ordered W0.25Mo0.75S0.75Te1.25 (Pm), 1 GPa
functional: vdW-DF
theoretical direct band gap: 0.766 eV

D022 TiAl3 (I4/mmm)
functional: PBEsol
density of states within about 0.2 eV of the Fermi energy: 0.436 states/eV per atom
Fermi-surface average of v_F: 4.599 10⁵ m/s
direction-averaged Drude plasma frequency: 4.251 eV
ħω_p,ab: 4.363 eV
free-carrier plasma energy in the c direction: 4.018 eV
ρ × λ (directional average): 14.26 10⁻¹⁶ Ω m²

In2GaP3 (Imm2), +0.75% uniaxial strain along [100]
functional: GLLB-SC
hole eff. mass (directional harmonic avg.): 0.217 m₀

Co (Fm-3m), +1.5% strain along [111], no Poisson relaxation
functional: PBE
density of states within about 0.2 eV of the Fermi energy: 1.203 states/eV per atom
Fermi-surface average of v_F: 3.638 10⁵ m/s
spin polarisation near the Fermi level: -74.88 %
maximum site-projected spin moment: 1.691 μB
elastic strain energy: 2.713 meV per atom
uniaxial stress (tension positive): 5.640 GPa
experiment: Co (cubic close-packed (fcc), nanocrystalline, Fm-3m): ordered moment 1.8 μB (film, 21.6 nm, for Co, 300 K, SQUID magnetometry)

2H-GaAs, +1.5% strain along [0001], no Poisson relaxation
functional: bond-order (force field)
elastic strain energy: 2.174 meV per atom
uniaxial stress (tension positive): 2.033 GPa

ordered WSe1.5S0.5, atomically thin sheet, biaxial in-plane strain ε = +0.5%
functional: PBEsol
hole eff. mass (directional harmonic avg.): 0.435 m₀
elastic strain energy: 0.617 meV per atom
average in-plane stress (tensile positive): 0.789 N/m

MnFe5Co (Cm), +1.5% biaxial strain in the (100) plane
functional: MEAM (force field)
atomic volume: 12.0 Å³ per atom

AgIn (P-6m2), +4.5% biaxial strain in the (0001) plane
functional: r²SCAN+rVV10
remark: doubtful
elastic strain energy: 22.18 meV per atom

EuCoAl4 intermetallic (Pmma)
functional: PBE+U
formation energy: -0.42 eV atom⁻¹

Ta2WCo9 intermetallic (R3m)
functional: r²SCAN+rVV10
density of states within about 0.4 eV of the Fermi energy: 0.821 states/eV per atom

Pt2Al3 intermetallic (P-3m1), 16 GPa
functional: LDA
atomic volume: 14.5 Å³ per atom

tantalum selenide (TaSe2) (Pa-3)
functional: LDA
density of states within about 0.4 eV of the Fermi energy: 0.962 states/eV per atom